Simulation summary

At the PBE level, VTaO4 (Cmmm) (+1% biaxial strain in the (100) plane) shows a lattice parameter along the a axis of 6.592 Å, a unit-cell edge length b of 6.809 Å, a c lattice constant of 3.066 Å, a crystal density of 7.139 g/cm³, an average nearest-neighbor distance of 2.006 Å and a smallest first-neighbour distance of vanadium of 2.011 Å.

At the LDA level, LaYO3 (Pnma) shows a crystal density of 6.276 g/cm³, an average nearest-neighbor distance of 2.245 Å, a lattice parameter along the a axis of 6.002 Å, a unit-cell edge length b of 8.384 Å, a c lattice constant of 5.801 Å and a mean bond length between the Y site and its 6 nearest neighbours of 2.231 Å. In experiments on it, a = 6.086, b = 8.511, c = 5.89 Å (powder, diffraction, on the paper's own axes).

According to PBEsol, orthorhombic In2AsSb (Pmm2) (remark: doubtful) has a Fermi-surface average of v_F of 10.08 10⁵ m/s.

According to PBEsol, hcp Cu (P63/mmc) has a V/N of 11.4 A^3/atom. Experiment gives Cu (Fm-3m) a volume of 11.81 Å³/atom (diffraction).

At the PBEsol+D3(BJ) level, tetragonal Sn5Na (P-421m) shows a calculated band gap E_g of 0.00 eV.

According to PBE+U, orthorhombic V4Dy2Sr2O11 (Cmmm) has a V/N of 12.5 A^3/atom.

According to PBE, Al2PBr (P4/mmm) has an electronic density of states near the Fermi level (within about 0.2 eV) of 0.359 states/eV per atom and a Fermi-surface average of v_F of 9.133 10⁵ m/s.

According to PET-MAD-S 1.6 (machine-learned potential), Mg10TlGa (C2) has a V/N of 22.1 A^3/atom.

According to r²SCAN, trigonal Mo3WHf2N6 (P3m1) has an electronic density of states near the Fermi level (within about 0.4 eV) of 0.387 states/eV per atom.

According to PBEsol, wurtzite AlAs (P63mc) has a V/N of 22.9 A^3/atom. In experiments on AlAs (F-43m), the volume is 22.67 Å³/atom (diffraction).

At the r²SCAN level, monoclinic Mn2Cs2O3 (P21/c) shows a maximum local spin moment of 4.400 μB.

According to PBEsol, cubic Co3Ta (Pm-3m) (at the lattice parameters of FeCo3) has an elastic modulus C44 of 251.3 GPa, a maximum local spin moment of 0.000 μB, a Poisson's ratio (Voigt–Reuss–Hill average) of 0.287, a longitudinal wave speed c_L in a polycrystal of 6.839 km s⁻¹, a transverse sound velocity v_t of the polycrystalline aggregate of 3.740 km s⁻¹ and a Θ_D (elastic) of 565.1 K.

At the PBE0@PBE level, rhombohedral Sn2ZnMg3O8 (R-3m) (+1.6% uniaxial strain parallel to [0001]) shows a calculated minimum direct energy gap of 3.868 eV.

According to PBEsol, monoclinic FeOsSb3As (Pm) (-3% uniaxial strain parallel to [010]) has a lattice parameter along the a axis of 5.794 Å, a unit-cell edge length b of 3.025 Å, a c lattice constant of 6.441 Å, a crystal density of 10.10 g/cm³, an average nearest-neighbor distance of 2.471 Å and a smallest first-neighbour distance of arsenic of 2.377 Å.

According to r²SCAN, delta-VN (at the lattice parameters of TiN) (remark: doubtful) has a G_H of 42.24 GPa, a Young's modulus (Voigt–Reuss–Hill average) of 117.1 GPa, an elastic modulus C11 of 205.6 GPa, an elastic modulus C12 of 155.3 GPa, an elastic modulus C44 of 59.75 GPa and a Poisson's ratio (Voigt–Reuss–Hill average) of 0.387. Experiment gives VN (Fm-3m) a C11 of 533 GPa (film, line-focus acoustic microscopy), a C12 of 135 GPa (film, line-focus acoustic microscopy) and a Poisson's ratio of 0.256 (film, VRH average of measured elastic constants). Experiment gives VN (cubic, Fm-3m) a C44 of 138 GPa (epitaxial single-crystal film on MgO(001), 1.2 um thick, SAW velocity directional variation). Experiment gives unstrained VN (NaCl type, Fm-3m) a shear modulus of 142 GPa and a Young's modulus of 357 GPa.

At the HSE06@PBE level, rhombohedral CdRb2Se2O6 (R-3m) shows a calculated minimum direct energy gap of 5.767 eV. When CdRb2Se2O6 (R-3m) is measured, the band gap is 4.75 eV (powder, UV-vis diffuse reflectance).

At the PBE level, In7P6As (Imm2) (-1.5% uniaxial strain along [001]) shows a largest P–ligand distance in the first coordination shell of 2.583 Å and an average Poisson strain of 0.527 %.

According to r2SCAN+rVV10, a freestanding sheet of MoSSe (in-plane uniaxial ε = +2%, ⊥ shortest lattice translation) has a calculated minimum direct energy gap of 1.727 eV.

At the PBE+D3(BJ) level, ZrReS2Te2 (P-6m2) shows a crystal density of 7.550 g/cm³, an average nearest-neighbor distance of 2.666 Å, a lattice parameter along the a axis of 3.371 Å, a c lattice constant of 13.34 Å and a mean bond length between the Zr site and its 6 nearest neighbours of 2.922 Å.

According to PBE, monoclinic Ag8LuCsSb4 (C2/m) has a formation enthalpy of -0.11 eV atom⁻¹.

According to PBE, trigonal AlNbN2 (P-3m1) (+1.2% biaxial strain parallel to (0001)) has an electronic density of states near the Fermi level (within about 0.2 eV) of 0.279 states/eV per atom, a total energy per atom referenced to zero strain of 5.335 meV/atom and an average in-plane stress (σ_xx + σ_yy)/2 (tensile > 0) of 7.018 GPa.

At the PBEsol level, orthorhombic PtCoSi2 (Pmc21) (+0.75% biaxial strain parallel to (001)) shows an electronic density of states near the Fermi level (within about 0.2 eV) of 0.211 states/eV per atom, a total energy per atom referenced to zero strain of 1.269 meV/atom and an average in-plane stress (σ_xx + σ_yy)/2 (tensile > 0) of 2.357 GPa.

At the PBE+D3(BJ) level, 1T-HfSe2 (P-3m1) (at p = 1 GPa) shows a lattice parameter along the a axis of 3.695 Å, a c lattice constant of 5.973 Å, a crystal density of 7.908 g/cm³, an average nearest-neighbor distance of 2.662 Å, a smallest first-neighbour distance of selenium of 2.662 Å and a largest Se–ligand distance in the first coordination shell of 2.662 Å. As measured, HfSe2 (CdI2 type, P-3m1) at ambient pressure has a = 3.748 Å. As measured, HfSe2 (P-3m1) at ambient pressure has a density of 7.46 g/cm³.

At the LDA level, rhombohedral La2Se3 (R-3m) shows a calculated minimum direct energy gap of 2.029 eV. Measurements on La2Se3 (I-43d) find a band gap of 2.3 eV.

According to rev-vdW-DF2, trigonal CdSn3O4 (P3m1) has a calculated minimum direct energy gap of 0.787 eV.

At the PW91 level, Nb2Ta3Ru3 (R-3m) shows an electronic density of states near the Fermi level (within about 0.2 eV) of 0.976 states/eV per atom.

According to r²SCAN, SnMoTe4 (P-6m2) has an electronic density of states near the Fermi level (within about 0.2 eV) of 0.356 states/eV per atom.

At the PBEsol level, tetragonal NbVO4 (P-421m) (at the lattice parameters of TaNbO4) shows a calculated band gap E_g of 0.00 eV.

At the MS2 level, ZrNi (R-3m) (at 7.5 GPa) shows an electronic density of states near the Fermi level (within about 0.2 eV) of 0.678 states/eV per atom and a Fermi-surface average of v_F of 4.771 10⁵ m/s.

According to r²SCAN, monoclinic Al4PN3 (Cm) has a formation enthalpy of -1.15 eV atom⁻¹.

According to LAK, zincblende CdS (F-43m) has a V/N of 26.6 A^3/atom. Experiment gives it a volume of 24.81 Å³/atom (diffraction).

According to PBE+U, tetragonal V2LaKO7 (P4/mmm) has a calculated band gap on the k-point mesh, which may exceed the true gap (0 if below 0.1 eV) of 0.69 eV.